Calculated properties

compound; symmetry; case; method; remark; result; measured
tetragonal ZrTiCu; P4/nmm, tetragonal; -; vdW-DF2; -; electronic density of states near the Fermi level (within about 0.2 eV) 0.784 states/eV per atom; -
tetragonal AuTaF6; P4_2/mcm, tetragonal; -; vdW-DF; doubtful; harmonic mean of the directional hole effective masses 2.352 m0; -
Sr2SnO4; Cmce; -2% biaxial strain in the (100) plane; mBEEF; -; calculated minimum direct band gap 3.901 eV; unstrained Sr2SnO4 (Cmce): optical gap 4.6 eV (roughly, at an unstated temperature, by optical absorption)
tetragonal Sn3Si7; I-4m2, tetragonal; -; r2SCAN; without LO-TO splitting; highest phonon wavenumber at q = 0 (without LO–TO splitting) 465 cm-1; -